calcite-type AlBO3, Zn substituting for B, 1 in 8
functional: DFT (LDA)
cell spin magnetic moment: 1 Bohr magnetons
maximum spin magnetic moment on a single atom: 0.187 Bohr magnetons

full-Heusler Co2MnSi (110) surface, 7.9-Å-thick slab
functional: DFT-PBEsol
net magnetic moment μ: 1.09 μB per atom

Li7VAs4 (C2/c), Te-on-As substitution (Te_As) (site 2 of 2), 1 out of 8
functional: DFT-PBEsol
cell spin magnetic moment: 1 Bohr magnetons
maximum spin magnetic moment on a single atom: 0.962 Bohr magnetons

WMo (010) surface (Cmmm), 6.7-Å-thick slab
functional: PET-OMat-S (machine-learned potential)
surface energy: 3.02 J/m2

Sc3AlGa4O12 (R3)
functional: DFT-PBEsol
calculated density: 5.120 g/cm³
average nearest-neighbor distance ⟨dNN⟩: 1.945 angstrom
a: 5.102 angstrom
lattice constant c: 27.30 angstrom
average distance between Al and its 6 nearest neighbours: 1.960 angstrom
average distance between Sc and its 6 nearest neighbours: 2.108 angstrom

LiFeP (P4/nmm)
functional: DFT-PBEsol
a: 3.647 angstrom
lattice constant c: 5.827 angstrom
measured: a = 3.692, c = 6.031 Å (anti-PbFCl structure)

MgAl4 (C2/m)
functional: AM05
density of states within about 0.2 eV of the Fermi energy: 0.385 states/eV per atom

CdSn5O6 (Pmm2), N-on-O substitution (N_O) (site 2 of 4), 8.33% N-doped
functional: r2SCAN+D3(BJ)
density of states within about 0.4 eV of the Fermi energy: 0.082 states/eV per atom

CSi2O6 (C2), neutral O vacancy (site 3 of 3), 36-atom cell, from the pure elements
functional: PBE+D3(BJ)
remark: doubtful: it includes the strain energy of another functional's geometry
defect formation energy: 4.40 eV

LaSc2S3 (Immm)
functional: WC
density of states within about 0.4 eV of the Fermi energy: 0.558 states/eV per atom

VFe, (110) thin film, thickness t ≈ 10 Å
functional: DFT-PBE
remark: doubtful
net magnetic moment μ: 0.19 μB per atom

Li3Ti8O16 (P-4m2), neutral N interstitial defect (N_i), 27-atom host supercell
functional: DFT-PBEsol
maximum atomic displacement in the host lattice: 1.071 angstrom

HfZrS4 (P2/m), free-standing 2D crystal, 1 layer thick
functional: HSEsol
calculated direct gap Eg,dir: 1.866 eV

MgZnO2 (110) surface (P4/mmm), 8.4-Å-thick slab
functional: DFT (LDA)
calculated direct gap Eg,dir: 2.857 eV
measured: MgZnO2 (alloy, P63mc): band gap 4.5 eV (film)

AgTlSe (Pnma), (010) surface, 9.2 Å film
functional: PBE0@PBE
calculated energy band gap: 2.52 eV

Mg6SnZnO8 (C2/m)
functional: HSE03
calculated max. energy gap near EF: 2.604 eV
calculated HOMO-LUMO energy gap ΔEHL: 2.604 eV